DFT results

## OsIn36Te18Se17 (space group P3m1)
HSE06 results
calculated bandgap: 0.0 eV

## alpha-Ti (space group P63/mmc), no spin
r²SCAN+rVV10 results
calculated bandgap: 0.0 eV
observed: Ti (P63/mmc): band gap = 0 eV (a metal, no gap)

## Ca16Al24Cr3O64Se (space group I-4)
HSE06 results
calculated bandgap: 4.3 eV

## SrAlSiN3 (space group P21)
DD-r²SCANH with spin-orbit coupling results
calculated bandgap: 5.5 eV

## cubic antiperovskite AuCa3N
HSE06 results
calculated bandgap: 0.0 eV

## Ag2CrO2 (space group P-3m1)
HSE06 results
calculated bandgap: 0.0 eV

## cubic strontium titanium trioxide
an optimally tuned hybrid with spin-orbit coupling results
calculated bandgap: 3.6 eV
observed: band gap = 3.2 eV (powder, photoelectrochemical photocurrent spectrum)

## GaZn2O2N (space group Cmc21)
evGW0 results
calculated bandgap: 3.3 eV

## beta-gallium monoselenide
HSE06 results
calculated bandgap: 1.7 eV
observed: band gap = 2.09 eV (hexagonal)

## SmCsSiS4 (space group P212121)
r2SCAN results
remark: 4f levels left out
calculated bandgap: 3.2 eV

## LaTa2Sb(PO4)4(SO4)2 (space group P1)
HSE06 results
calculated bandgap: 4.5 eV

## Y2CS (space group R-3m)
HSE06 results
calculated bandgap: 0.5 eV

## KCa(CO3)F (space group P-6m2)
HSE06 results
calculated bandgap: 6.2 eV

## Bi2Ti4O11 (space group C2/m)
an optimally tuned hybrid with spin-orbit coupling results
calculated bandgap: 3.5 eV
observed: Bi2Ti4O11 (monoclinic, C2/c): optical gap = 3.24 eV (powder, UV-Vis diffuse reflectance)

## MgSbF5 (space group P21/c)
HSE06 results
calculated bandgap: 5.6 eV

## TiCr2O8 (space group C2/m)
HSE06 results
calculated bandgap: 2.7 eV